We ran r2SCAN on Ba$_{3}$SrNb$_{2}$Mo$_{2}$O$_{12}$ in I$\bar{4}$2d, #122 and found that its volume per atom is 13.6 A^3/atom.
When erbium aluminate perovskite is calculated with PBE, the volume per atom is 10.3 A^3/atom.
When Ta$_{4}$Ir$_{5}$P$_{5}$ in I$\bar{4}$, #82 is calculated with r2SCAN, the volume per atom is 17.9 A^3/atom.
We ran r2SCAN+rVV10 on Cs$_{2}$Ni$_{3}$Se$_{4}$ in Fmmm, #69 and found that its volume per atom is 26.0 A^3/atom.
When NaFe4S4 in Cmmm is calculated with r2SCAN+rVV10, the volume per atom is 19.5 A^3/atom.
When BaTeF$_{8}$ in I$\bar{4}$, #82 is calculated with r2SCAN, the volume per atom is 17.1 A^3/atom.
When EuICl in Pnma, #62 is calculated with r2SCAN+rVV10, the volume per atom is 29.5 A^3/atom.
When vanadia (V$_{2}$O$_{5}$) in C2/m, #12 is calculated with r2SCAN+rVV10, the volume per atom is 13.0 A^3/atom. In experiments on V2O5 (Pmmn), the volume is 12.65 Å³/atom (diffraction).
When Sr$_{3}$SeCl$_{4}$ in R$\bar{3}$m, #166 is calculated with PBE, the volume per atom is 29.8 A^3/atom.
We ran r2SCAN+rVV10 on BaCd$_{2}$P$_{2}$ in I4/mmm, #139 and found that its volume per atom is 24.5 A^3/atom.
We ran r2SCAN on YCo$_{4}$Cu in Cmmm, #65 and found that its volume per atom is 13.8 A^3/atom.
When Li2CaTiO4 in Pmn21 is calculated with r2SCAN+U, the volume per atom is 11.8 A^3/atom.
When PrNi3Ge2 in P6/mmm is calculated with PBE, the volume per atom is 15.9 A^3/atom.
We ran r2SCAN+rVV10 on KLi2WO3F3 in P21/m and found that its volume per atom is 13.1 A^3/atom.
We ran r2SCAN on Cs$_{2}$OsO$_{4}$F$_{2}$ in R3, #146 and found that its volume per atom is 23.8 A^3/atom.
We ran r2SCAN on NaCaAlF$_{6}$ in P321, #150 and found that its volume per atom is 12.9 A^3/atom. In experiments on it, the volume is 12.95 Å³/atom (diffraction).